Calculated properties

## monoclinic cadmium orthogermanate in C2/m
DFT (PBEsol) results
lowest zone-centre optic mode frequency (negative when imaginary): 69.92 cm^-1

## tetragonal AgCu<sub>2</sub>Sn in P4mm
DFT (PBEsol) results
D(E) averaged from about 0.2 eV below to about 0.2 eV above E<sub>F</sub>: 0.280 states/eV per atom
average Fermi velocity: 9.397 10⁵ m/s

## rhombohedral In<sub>6</sub>NP<sub>4</sub>As in R3, -1% biaxial strain in the (0001) plane
DFT (PBEsol) results
calculated band gap: 0.0 eV

## tetragonal BaCu<sub>2</sub>O<sub>2</sub> in I4<sub>1</sub>/amd
DD-RSH-CAM results
calculated band gap: 3.5 eV

## cubic CdRuPdIn in F-43m
AM05 results
bulk modulus K: 160 GPa

## Y3Mg2Al in P4/mmm
WC results
atomic volume: 25 Å^3/atom

## cubic silicon(IV) fluoride in I-43m, at 2 GPa
PET-OMat-S+D3(BJ) (machine-learned potential) results
remark: without LO-TO splitting
highest Γ-point phonon frequency: 941 cm^-1

## WSTe in P-3m1
PBEsol on HSE06 bands + spin-orbit coupling results
isotropically averaged electron mobility μ<sub>e</sub> at 300 K: 106.2 cm² V⁻¹ s⁻¹
μ<sub>n</sub> (⊥ c, T = 300 K): 114.1 cm² V⁻¹ s⁻¹
μ<sub>e</sub>,∥c (300 K): 90.27 cm² V⁻¹ s⁻¹
average electron mobility μ<sub>e</sub> parallel to the strain plane at 300 K: 114.1 cm² V⁻¹ s⁻¹
electron mobility μ<sub>⊥</sub> (perpendicular to the strained plane, T = 300 K): 90.27 cm² V⁻¹ s⁻¹
μ<sub>h</sub> (300 K, directional average): 126.5 cm² V⁻¹ s⁻¹

## CdZn2S3 in I-4m2, -1.5% biaxial strain in the (001) plane
PET-MAD-S 1.6 (machine-learned potential) results
strain energy per atom: 2.228 meV/atom
mean in-plane stress σ<sub>∥</sub> (positive = tensile): -1.132 GPa

## hexagonal scandium monotelluride in P6<sub>3</sub>/mmc, -0.8% biaxial strain in the (0001) plane
TM results
atomic volume: 25 Å^3/atom
experimental value: unstrained ScTe (P63/mmc): volume = 24.71 Å³/atom (293 K, diffraction)

## rhombohedral Au<sub>3</sub>AgZn<sub>4</sub> in R-3m
PET-OMat-S (machine-learned potential) results
formation energy: -0.2 eV per atom

## orthorhombic ScNi<sub>4</sub>Pb in Cmmm
HSE06 hybrid DFT results
lowest zone-centre optic mode frequency (negative when imaginary): -44.88 cm^-1